First-principles data

LiGeTaO5 in C2/c, no. 15 was studied in DFT (r2SCAN), where its volume per atom equals 12.5 Å3/atom. In the lab, it shows a volume of 12.59 Å³/atom (diffraction).
Within r2SCAN+rVV10, SnCdSr2Cl8 in P2/m, no. 10 is found to have a volume per atom of 29.4 Å3/atom.
Within DFT (r2SCAN), ordered Hf0.5Zr0.5Pd in Pmc21, no. 26 is found to have a volume per atom of 18.8 Å3/atom.
Li3CeSc2Se6 in C2/m was studied in DFT (r2SCAN), where its volume per atom equals 22.3 Å3/atom.
Cs4Ru2OCl10 in Pbca was studied in r2SCAN+rVV10, where its volume per atom equals 29.1 Å3/atom. Experimentally, it has a volume of 30.08 Å³/atom (293 K, diffraction).
Within DFT (r2SCAN), LaCoGe2 in Cmmm is found to have a volume per atom of 19.4 Å3/atom.
RhCo3 in Pmm2, no. 25 was studied in DFT (r2SCAN), where its volume per atom equals 11.8 Å3/atom.
XeNO3F in P21/c was studied in r2SCAN+rVV10, where its volume per atom equals 15.7 Å3/atom.
Within DFT (r2SCAN), AlY3Ge3 in Cmcm, no. 63 is found to have a volume per atom of 21.7 Å3/atom.
BaIrSn2 in Cmcm was studied in DFT (r2SCAN), where its volume per atom equals 26.8 Å3/atom.
ZrLiRbSe3 in P21/m, no. 11 was studied in r2SCAN+rVV10, where its volume per atom equals 26.9 Å3/atom.
La3As2Te in P-3m1 was studied in r2SCAN+rVV10, where its volume per atom equals 30.8 Å3/atom.
CuAcIO6 in C2, no. 5 was studied in DFT (r2SCAN), where its volume per atom equals 14.2 Å3/atom.
Within DFT (r2SCAN), HfLa2O5 in Pnma, no. 62 is found to have a volume per atom of 16.4 Å3/atom.
Within DFT (r2SCAN), Cr4P3 in Cmcm, no. 63 is found to have a volume per atom of 13.6 Å3/atom.
C16H12N2O in P21, no. 4 was studied in r2SCAN+rVV10, where its volume per atom equals 8.8 Å3/atom.
Within r2SCAN+U, MnZnK2F6 in Fm-3m, no. 225 is found to have a volume per atom of 14.0 Å3/atom.
Within DFT (r2SCAN), Pd2RhY8 in C2/m, no. 12 is found to have a volume per atom of 26.2 Å3/atom.
MoW2Ta in Imm2, no. 44 was studied in DFT (r2SCAN), where its volume per atom equals 16.3 Å3/atom.
Within r2SCAN+rVV10, C18H14N4OS in P21, no. 4 is found to have a volume per atom of 10.0 Å3/atom.
Ce2PbSi2S8 in Cc, no. 9 was studied in DFT (r2SCAN), where its volume per atom equals 24.5 Å3/atom.
CuRuY2 in Fm-3m, no. 225 was studied in DFT (r2SCAN), where its volume per atom equals 20.1 Å3/atom.
WThB4 in Cmmm, no. 65 was studied in DFT (r2SCAN), where its volume per atom equals 11.4 Å3/atom.
Al2ZnNi2 in P-3m1, no. 164 was studied in DFT (r2SCAN), where its volume per atom equals 13.5 Å3/atom.
AgSrBr2Cl in P21/m, no. 11 was studied in r2SCAN+rVV10, where its volume per atom equals 28.4 Å3/atom.
ZrNa2KF8 in P2/m, no. 10 was studied in DFT (r2SCAN), where its volume per atom equals 15.5 Å3/atom.
Ba3Pd8Pt in R-3m was studied in DFT (r2SCAN), where its volume per atom equals 20.4 Å3/atom.
Au2Ca in P6/mmm, no. 191 was studied in DFT (r2SCAN), where its volume per atom equals 22.6 Å3/atom. In the lab, Au2Ca (Imma) shows a volume of 21.88 Å³/atom (diffraction).
Within DFT (r2SCAN), YAgS2O8 in R-3, no. 148 is found to have a volume per atom of 12.9 Å3/atom.
Within DFT (r2SCAN), IrFeMn6 in P4/mmm, no. 123 is found to have a volume per atom of 13.6 Å3/atom.
Within DFT (r2SCAN), PtPd5 in C2/m, no. 12 is found to have a volume per atom of 15.0 Å3/atom.
Within r2SCAN+rVV10, Ac2SeCl2 in R-3m, no. 166 is found to have a volume per atom of 31.4 Å3/atom.